Computed values

Calculations on Al3Ta3N8 (Pm) (+1.5% biaxial strain parallel to (001)) with PBE yield a calculated bandgap of 2.15 eV.

As measured, Se (P3221) has a band gap of 1.75 eV (hexagonal, approximate value, optical). Calculations on trigonal selenium with PBE+D3 yield a calculated bandgap of 0.64 eV.

Calculations on SnSiO4 (I-4) (+1% biaxial strain parallel to (110)) with HSE06@PBE yield a calculated bandgap of 5.06 eV.

In the lab, unstrained B6P (R-3m) shows a band gap of 3.35 eV. With HSE06, we obtain for B6P (R-3m) (+0.5% uniaxial strain along [0001]) a calculated bandgap of 3.22 eV.

In experiments on HfO2 (P21/c), the band gap is 5.8 eV (monoclinic). Calculations on monoclinic HfO2 (P21/c) with HSE06@PBE yield a calculated bandgap of 5.78 eV.

With AM05, we obtain for GeTiO4 (F-43m) a calculated bandgap of 4.41 eV.

Measurements on AgBiSe2 (P-3m1) find a band gap of 0.6 eV (at an unstated temperature). With PBE0, we obtain for AgBiSe2 (R-3m) a calculated bandgap of 2.22 eV.

As measured, RuSi0.5Ge0.5 (alloy, P213) at ambient pressure has a band gap of 0.2 eV (electrical transport). Calculations on Ru2GeSi (P21) (at 4.5 GPa) with PBE0@PBE (remark: doubtful: the step to a band edge, which was taken from another method's bands, may not hold here) yield a calculated bandgap of 0.81 eV.

With PBE+D3, we obtain for ZnSiS3 (R3c) (uniaxial [0001] strain of +2%, laterally clamped) a calculated bandgap of 0.26 eV.

Calculations on GaAl2BN4 (P3m1) (under 6 GPa) with GLLB-SC yield a calculated bandgap of 5.52 eV.

With PBEsol, we obtain for GeSi2O6 (C2) (-1% biaxial strain parallel to (001)) a calculated bandgap of 4.71 eV.

Calculations on Mg3CdO4 (Pm-3m) (-1% biaxial strain in the (001) plane) with BLYP yield a calculated bandgap of 1.07 eV.